hcp Ta; LDA; volume: 17.5 Å³/atom [expt.: Ta (P-421m): volume = 18.34 Å³/atom (diffraction)]
LuAuGe in P6_3mc, [0001] axis strained uniaxially by +1%; PBE; lattice constant a: 4.439 Å; lattice constant c: 7.242 Å; density: 11.95 g/cm³; mean distance to the nearest neighbour: 2.750 Å; shortest distance from Lu to its first shell of neighbours: 2.949 Å; longest distance from Lu to its first shell of neighbours: 3.621 Å [expt.: unstrained LuAuGe (P63mc): a = 4.377, c = 7.117 Å (single crystal, 295 K, single-crystal X-ray diffraction)]